Calculated properties

Within r²SCAN+rVV10, Cs₂I₆IrNa [Fm3̄m] is found to have a cell volume per atom of 38.7 A^3/atom.
Within r²SCAN+rVV10, Cs2CoO3 [Cmcm] is found to have a cell volume per atom of 21.7 A^3/atom.
Within r²SCAN+D4, ZrCl2 [C2/m] is found to have a cell volume per atom of 24.3 A^3/atom. Measurements on ZrCl2 (R3m) find a volume of 21.33 Å³/atom (diffraction).
Within DFT (r2SCAN), MnNa₂O₂ [P1̄] is found to have a cell volume per atom of 13.7 A^3/atom.
Ge₅Mn₆SiZr [P6̄m2] was studied in DFT (r2SCAN), where its cell volume per atom equals 13.9 A^3/atom.
Within r²SCAN+U, F₆Mn₂Na [P1] is found to have a cell volume per atom of 13.4 A^3/atom.
BeF₄Ge [P2₁/m] was studied in HSE06+D3, where its cell volume per atom equals 13.5 A^3/atom.
CsLu₂Se₄Tl [P2/m] was studied in HSEsol, where its cell volume per atom equals 28.8 A^3/atom.